Ti2Sm2O5S2 (No. 139), r2SCAN-optimized structure
functional: HISS
remark: 4f levels left out
calculated minimum direct band gap: 2.49 eV
measured: band gap = 2.13 eV